Simulation summary

Calculations on tetragonal ZnNdSbO (P4/nmm) (+0.75% (001) biaxial strain) with LDA yield a magnetic moment of 0.8 μB/atom.
Calculations on orthorhombic SnSi3O8 (Cmmm) with rigid-ion Morse (force field) yield a volume of 9 Å³/atom.
Calculations on orthorhombic Ga2InBSb4 (Pmm2) with PET-OMat-S (machine-learned potential) yield a shear modulus (Hill average) of 26.88 GPa, a Young's modulus (Hill average) of 68.29 GPa, a Poisson's ratio (Hill average) of 0.270, a Vickers hardness (empirical estimate) of 4.059 GPa, a longitudinal speed of sound in a polycrystal of 3.931 km/s and a transverse speed of sound in a polycrystal of 2.206 km/s.
With GGA-PBEsol, we obtain for monoclinic InCuF4 (C2/m) (-1.6% (001) biaxial strain) an energy relative to the unstrained cell of 1.581 meV/atom and a mean in-plane stress, positive in tension of -0.972 GPa.
With GGA-PBEsol, we obtain for Cu5NiSn2 (Amm2) (at 2.5 GPa) a lattice constant a of 4.234 Å, a lattice constant b of 5.358 Å, a lattice constant c of 9.410 Å, a density of 9.550 g/cm³, a mean distance to the nearest neighbour of 2.561 Å and a shortest distance from Cu to its first shell of neighbours of 2.515 Å.
With GGA-PBE, we obtain for trigonal TaHfVC3 (P3m1) a volume of 11 Å³/atom.
Calculations on tetragonal ZrHfSr2O6 (I4/m) (-0.8% (001) biaxial strain) with MACE-MPA-0 (machine-learned potential) yield an energy relative to the unstrained cell of 1.590 meV/atom and a mean in-plane stress, positive in tension of -2.268 GPa.
Calculations on hexagonal TiZrN2 (P-6m2) (+1.5% (0001) biaxial strain) with r²SCAN (remark: doubtful) yield a mean Fermi velocity of 4.077 10⁵ m/s.
Calculations on NbNiAs (Pnma) with GGA-PBE yield a formation energy of -0.5 eV/atom.
Calculations on orthorhombic Ta3Zr2HfN6 (Pmm2) (+1% (010) biaxial strain) with GGA-PBE yield a lattice constant a of 3.204 Å, a lattice constant b of 4.472 Å, a lattice constant c of 9.657 Å, a density of 11.86 g/cm³, a mean distance to the nearest neighbour of 2.231 Å and a shortest distance from Ta to its first shell of neighbours of 2.200 Å.
Calculations on a two-dimensional (2D) nanosheet of WTaS4 with r²SCAN (remark: without LO-TO splitting) yield a highest zone-center phonon of 403 cm-1.
Measurements on NiCrAs (P-62m) find a net moment of 0.37 μB/atom (at 4.2 K, from magnetisation, by an Arrott plot, on a polycrystal). Calculations on hexagonal NiCrAs (P-62m) (strained +2.25% in shear between [11-20] and [1-100]) with GGA-PBE yield a magnetic moment of 0.9 μB/atom.
Calculations on monoclinic W3Nb3C5 (Cm) (+0.8% strain applied along the [100] axis) with GGA-PBE yield a volume of 12 Å³/atom.
Calculations on tetragonal Pt2RbCs3Cl12 (P-4m2) with GGA-PBE yield a lowest optical phonon at the zone centre (negative if imaginary) of 30.93 cm⁻¹, a mean electronic relative permittivity of 2.945 and a long-wavelength refractive index (mean over directions) of 1.716.
Experimentally, ScYO3 (phase not stated) has a band gap of 5.8 eV (film, co-sputtered on Ge). Calculations on rhombohedral ScYO3 (R32) with HSEsol yield a computed band gap of 6.1 eV.
With PET-OMAD-S (machine-learned potential), we obtain for antifluorite K2O (Fm-3m) (-1.6% strain applied along the [111] axis) a lowest optical phonon at the zone centre (negative if imaginary) of 153.9 cm⁻¹.